crystal; symmetry; theory; volume [Å³/atom]; measured
NiSbO2Cl; P21/m; r2SCAN+U+rVV10; 15.6; -
Ba3Te2; R-3m, #166; r2SCAN+rVV10; 50.5; -
Al4AuPd3; R3, #146; r2SCAN; 14.8; -
TiVH4; P4/mmm; r2SCAN; 6.9; -
Pd3RuAs2; Ibam, #72; r2SCAN; 15.9; -
Rh3Tl2KF12; R-3m, #166; r2SCAN; 15.8; -
Ba2CuGa2; C2/m; r2SCAN; 28.1; -
Ga3Pt4Ca2As; P-4m2, #115; r2SCAN; 18.7; -
VNbSr2O6; C2/m, #12; r2SCAN+U; 12.4; -
Hf2Rh3Ga; P-3m1; r2SCAN; 16.1; -
Al2Ir2MnCrTi2; P-4m2, #115; r2SCAN; 13.8; -
CrTlGe2Br8; P-3, #147; r2SCAN+U+rVV10; 29.1; -
USc2Cs2Se6; C2/m, #12; r2SCAN+rVV10; 32.1; -
BaO4; C2, #5; r2SCAN; 15.4; -
AuPt; Cmmm, #65; r2SCAN; 16.5; -
DyPN2; Pmmn; r2SCAN; 15.5; -
In2ZnCl4; P2_1, #4; r2SCAN+rVV10; 27.6; -
Mg6Ga3Sn; P21/c; r2SCAN; 21.3; -
Pd6NbCa; P4/mmm, #123; r2SCAN; 16.1; -
VLa2LiO6; P-1, #2; r2SCAN; 14.0; -
Zn4Au2Y; P4_2/mnm, #136; r2SCAN; 17.6; -
Al4Pt3Ni; R3, #146; r2SCAN; 14.0; -
MgBaF6; C2/m, #12; r2SCAN; 14.6; -
ZnBrCl; Cmc2_1, #36; r2SCAN+rVV10; 27.0; -
Zn2Ir2Mo; Cmmm, #65; r2SCAN; 14.8; -
CsRbI2O6; Pm, #6; r2SCAN; 19.7; -
BaV13O18; P-1; r2SCAN+U; 10.8; BaV13O18 (R-3): volume = 10.09 Å³/atom (diffraction)
C19H14Cl3N2ORh; P-1, #2; r2SCAN+rVV10; 11.0; -
MoLaSr2O6; P2_1/c, #14; r2SCAN+U; 14.9; -
CeBa2RbBr8; P2/m, #10; r2SCAN+U; 42.9; -
Sc3Mg4Ag; P4/mmm; r2SCAN; 21.9; -
Y2Cu2O2TeS; P4mm; r2SCAN; 16.9; -